Computed values

| Compound | Space group | System | Theory | Remark | Result | observed |
|---|---|---|---|---|---|---|
| rock-salt MgS | Fm-3m | - | GGA-PBE | - | computed bandgap 2.59 eV | - |
| ordered Hg0.5Zn0.5Te | P2, no. 3 | - | GGA-PBEsol | - | average Te-site bond length (first coordination sphere) 2.741 Å | - |
| SnZrReSe6 | P3m1, no. 156 | - | GGA-PBE | doubtful: it includes the strain energy of another functional's geometry | formation energy -0.50 eV atom⁻¹ | - |
| ordered Sr0.5Ca0.5Mo0.5W0.5O4 | I-4, no. 82 | - | PET-MAD-S 1.6 (machine-learned potential) | - | volume per atom 13.8 Å^3/atom | - |
| HfZr2SiS8 | Pmm2, no. 25 | constrained to the HfZr2TiS8 lattice | GGA-PBE | - | density of electronic states g(E) within roughly 0.4 eV on either side of the Fermi level 0.333 states/eV per atom | - |
| CdBeSSe | Pmm2, no. 25 | - | PET-MAD-S 1.6 (machine-learned potential) | - | bulk modulus K 68 GPa | - |
| Cr3MnSi4 | R3, no. 146 | (0001) plane strained biaxially by +1.6% | DFT-LDA | - | out-of-plane strain normal to (0001) -1.099 % | - |
| VPF | Cmmm | on the lattice of NbPF | GGA-PBEsol | - | average distance from each atom to its closest neighbor 2.189 Å; average V-site bond length (first coordination sphere) 2.125 Å | - |
| SrSi6N8 | Imm2, no. 44 | -3% axial strain in the [001] direction | GGA-PBEsol | - | conduction-band effective mass 1.81 mₑ | - |
| ZrSnS4 | - | sheet, ε_biax = +0.5% in plane | DFT-LDA | - | ΔE vs. the undeformed cell 0.280 meV atom⁻¹; average in-plane stress (tensile positive) 0.423 N/m | - |
| ordered Sn0.5Ge0.5S | Pmn21, no. 31 | - | LDA (VWN) | - | computed bandgap 0.81 eV | - |
| ordered Hf0.5Zr0.5N | P4/mmm, no. 123 | (001) plane strained biaxially by +2% | GGA-PBEsol | - | frequency of the lowest Γ-point optical mode (negative values denote imaginary frequencies) 169.3 cm^-1 | - |
| Sr2InSbO6 | P4/mmm, no. 123 | - | GGA-PBEsol | doubtful: the gap is so narrow that the bands may be crossed or inverted | computed lowest direct band-gap energy E_dir 1.610 eV | Sr2InSbO6 (P21/c): band gap 4.2 eV (powder, diffuse reflectance) |
| MnFe2PtNi8 | Pmmm, no. 47 | - | DFT-LDA | - | formation energy -0.06 eV atom⁻¹ | - |
| TaNbAsP | Imm2 | - | GGA-PBEsol | - | volume per atom 16.3 Å^3/atom | - |
| B2AsSb | P-4m2, no. 115 | - | GGA-PBE | - | G_VRH 100.6 GPa; modulus of elasticity (Hill average) 232.4 GPa; second-order elastic constant C11 256.5 GPa; second-order elastic constant C12 18.25 GPa; second-order elastic constant C13 59.55 GPa | - |